formula  space group  case  expt.  method  result
La2NaTe4Tl  P2/m, #10  -  -  DFT (PBEsol)  volume per atom 35.1 Å^3/atom
Al4CO4 (aluminum tetraoxycarbide)  Cmc21, #36  +0.5% [100] uniaxial strain  -  hybrid DFT (HSE06)  longest C bond length in the first coordination shell 1.956 Å; average lateral strain -0.176 %
UCdO4  Cmmm  -  volume 14.09 Å³/atom (diffraction)  DFT (r2SCAN)  volume per atom 14.3 Å^3/atom
Co4NbPt  F-43m, #216  biaxially strained by -1.5% in the (001) plane  -  DFT (r2SCAN)  net spin moment 1.09 μB per atom